First-principles data

When Ag3Zn5Al3 (space group R3m) is calculated with r²SCAN, the crystal density is 7.12 g/cm³, the energy above the lowest-energy combination of other phases is 37 meV/atom, the cohesive energy per atom is 2.43 eV/atom and the N(E_F) is 0.26 per eV per atom.
In experiments on LuVO4 (I41/amd), the density is 6.23 g/cm³ (zircon type). We ran r²SCAN on zircon-type lutetium orthovanadate and found that its crystal density is 6.30 g/cm³, its energy above the lowest-energy combination of other phases is -195 meV/atom and its cohesive energy per atom is 6.64 eV/atom.
We ran AMSET (on r2SCAN's bands) on trigonal NaSbTeO6 (space group P321) (wavelength: 248, thickness: 2000, diameter: 80, bias: 5, gap: HSE06, bands: semilocal) and found that its μ_n (photodiode) is 99.2 cm²/(V s) and its hole mobility in the photodiode is 1.7 cm²/(V s).
When triclinic MnCd2In4Pb2 (space group P-1) is calculated with r²SCAN, the bulk modulus is 47 GPa.
When tetragonal Zr4O5N2 (space group I4cm) is calculated with r²SCAN, the r2SCAN-BTE κ_l ∥ a at 300 K is 6.53 W/mK, the lattice thermal cond. κ_latt ∥ b (T = 300 K, r2SCAN, Boltzmann eq.) is 6.53 W/mK, the κ_L,c(300 K) from DFT (r2SCAN) + phonon BTE is 6.96 W/mK, the phonon mean free path at which the normalized cumulative κ_L reaches 0.5 (BTE with r2SCAN, T = 300 K) is 80.0 nm, the κ_L (avg., isotopically pure, 300 K, r2SCAN-BTE) is 6.70 W/mK and the τ_4ph⁻¹/τ_tot⁻¹ for heat-carrying modes (r2SCAN-BTE, T = 300 K) is 5.2 %.
When the (13-1) face of monoclinic Sr7LaPt2 (space group C2) is calculated with r²SCAN, the surface energy per unit area is 0.50 J m⁻².
When orthorhombic VCoGa2 (space group Pnma) is calculated with r²SCAN, the magnetic moment per atom is 0.00 μB per atom.
We ran r²SCAN on rhombohedral TiNbRu2 (space group R-3m) and found that its magnetic moment per atom is 0.00 μB per atom.
When the (210) face of cubic K6Mg3As4S12 (space group P-43m) is calculated with r²SCAN (remark: perhaps lowered by a distortion), the surface energy per unit area is 0.13 J m⁻².
When the (10-12) face of hexagonal ScMoN2 (space group P63/mmc) is calculated with r²SCAN, the surface energy per unit area is 0.99 J m⁻².
When monoclinic Ca2WRe2O12 (space group C2/c) (temperature: 300) is calculated with r²SCAN, the κ_L,c(300 K) from DFT (r2SCAN) + phonon BTE is 1.28 W/mK.
When rhombohedral LaCo4Sn3Sb9 (space group R3) (temperature: 300) is calculated with derived from AMSET without the carriers' screening of phonons (r2SCAN's bands fitted to HSE06's, with spin-orbit coupling), and from the phonons' Boltzmann equation (r2SCAN+rVV10), the peak n-type ZT at 600 K with the lattice thermal conductivity scaled from 300 K is 1.26.
We ran strained cells' levels (r2SCAN, without spin-orbit coupling) on tetragonal AgZn2AlTe4 (space group I-42m) and found that its DP constant for holes is 1.9 eV.
When triclinic ZrMo6S8 (space group P1) is calculated with HSE, the calculated E_g^dir is 1.26 eV and the calculated electronic band gap E_g with SOC included is 1.07 eV.
As measured, PdS2 (Pbca) has a volume of 18.99 Å³/atom (diffraction). When trigonal palladium disulfide (PdS2) (space group P-3m1) is calculated with HSE06+D3, the V/N is 16.2 A^3/atom.
We ran HSE on monoclinic TlTaO3F2 (space group Cc) and found that its calculated E_g^dir is 2.91 eV, its crystal density is 8.19 g/cm³ and its energy above the lowest-energy combination of other phases is 115 meV/atom.